Computed values

Task: estimate the r2SCAN+rVV10 result for tin(II) sulfide (SnS) (space group P21/m, #11) (ε_biax = -2% in the (001) plane).
Answer: V/N 23.6 Å³/atom
In experiments on unstrained SnS (Pnma), the volume is 24.31 Å³/atom (diffraction).

Task: estimate the r2SCAN+D3(BJ)-ATM result for Y6In3O2 (space group I4/mmm, #139) (ε_biax = +1.6% in the (001) plane).
Answer: electronic density of states near the Fermi level (within about 0.4 eV) 0.454 states/eV per atom, total energy per atom referenced to zero strain 4.574 meV per atom and ⟨σ∥⟩ (tension positive) 1.955 GPa

Q: What does PET-OMat-S (machine-learned potential) give for D019 WCo3 (space group P63/mmc) (+1.6% biaxial strain in the (10-10) plane)?
A: The V/N is 11.8 Å³/atom.
In the lab, unstrained WCo3 (P63/mmc) shows a volume of 11.69 Å³/atom (diffraction).

Q: What does r2SCAN+D3(BJ) give for SOCl2 (space group P21/m)?
A: The V/N is 23.9 Å³/atom.

Q: What does SevenNet-0 (machine-learned potential) give for IrRh2Pt12 (space group I4/m, #87) (under 10 GPa)?
A: The V/N is 14.9 Å³/atom.

Task: estimate the PET-OMAD-S (machine-learned potential) result for Ta4AlGe (space group I422, #97).
Answer: bulk modulus K 184 GPa

Task: estimate the SevenNet-l3i5 (machine-learned potential) result for CrGa12 (space group Im-3, #204).
Answer: wavenumber of the lowest-lying optical phonon at the Brillouin zone centre (negative if imaginary) 55.57 cm⁻¹

Q: What does PET-OMat-S (machine-learned potential) give for ferrous sulfide (FeS) (space group P-6m2, #187) (remark: not the ground state)?
A: The Hill shear modulus is 51.65 GPa, the VRH-averaged elastic modulus E is 134.6 GPa, the c11 is 174.2 GPa, the c12 is 87.24 GPa, the c13 is 64.47 GPa and the c33 is 250.2 GPa.

Q: What does hybrid DFT (HSE06) give for MgIn2Se2Te2 (space group C2, #5)?
A: The minimum distance from Se to its nearest neighbors is 2.605 Å and the longest Se bond length in the first coordination shell is 2.624 Å.

Q: What does TASK give for ordered ZnSe0.2Te0.8 (space group Cm, #8) (+2% [001] uniaxial strain)?
A: The theoretical Eg^dir is 2.341 eV.

Q: What does PET-OMAD-S (machine-learned potential) give for CuSn2Te3 (space group Immm, #71) (+2.4% [100] uniaxial strain)?
A: The V/N is 26.6 Å³/atom.

Task: estimate the DFT (r2SCAN) result for MgCd6S7 (space group R3m) (+1.5% biaxial strain in the (0001) plane).
Answer: V/N 25.4 Å³/atom

Q: What does DFT (r2SCAN) give for Sc2Cu6Ge (space group C2/m, #12) (under 6 GPa)?
A: The electronic density of states near the Fermi level (within about 0.2 eV) is 0.474 states/eV per atom.

Q: What does DFT (LDA) give for SmPt2Zn2 (space group P4/mmm, #123)?
A: The electronic density of states near the Fermi level (within about 0.2 eV) is 3.339 states/eV per atom, the spin polarization ratio near the Fermi energy is 88.92 % and the max. atomic spin moment ms is 5.523 Bohr magnetons.

Q: What does DFT (LDA) give for Li4ZrS4 (space group I-42m)?
A: The effective mass of electrons is 0.67 mₑ.

Q: What does DFT (PBEsol) give for Mg3Hg5S8 (space group R3m) (at 1 GPa)?
A: The effective mass of electrons is 0.06 mₑ.

Task: estimate the hybrid DFT (HSE06) result for VNi5 (space group C2/m, #12) (fixed TiNi5 cell).
Answer: electronic density of states near the Fermi level (within about 0.2 eV) 0.529 states/eV per atom

Q: What does r2SCAN+rVV10 give for MgMnZn (space group P4/nmm, #129) (remark: doubtful: a missing or small moment may come from starting with too little spin, or none)?
A: The formation energy is 0.18 eV per atom.

Task: estimate the SevenNet-l3i5+D3(BJ) (machine-learned potential) result for TaNO2F6 (space group C2/m, #12) (remark: doubtful: it relaxed to a cell whose proportions differ from the given one's by over 8%).
Answer: V/N 15.4 Å³/atom

Q: What does DFT (PBEsol) give for V5ZnC2 (space group Immm, #71)?
A: The V/N is 11.1 Å³/atom.

Task: estimate the PBE0@PBE result for LaSO (space group Cmce).
Answer: theoretical electronic band gap 3.34 eV
In experiments on it, the band gap is 2.56 eV (powder, diffuse reflectance).

Q: What does HSE06+D3 give for SiNH6F (space group R3m, #160) (under 0.5 GPa)?
A: The photon energy at which the absorption coefficient reaches 10 μm⁻¹ is 8.074 eV, the R at 589 nm is 3.986 %, the refractive index at 589 nm is 1.499, the imaginary part of the refractive index at 589 nm is 0.000, the refractive index at 193 nm is 1.676 and the imaginary part of the refractive index at 193 nm is 0.000.

Q: What does MACE-MPA-0 (machine-learned potential) give for PuZn2 (space group Fd-3m, #227)?
A: The formation energy is -0.24 eV per atom.

Q: What does r2SCAN+D3(BJ) give for Cd5BeS3Se3 (space group P3m1, #156)?
A: The theoretical Eg^dir is 1.260 eV.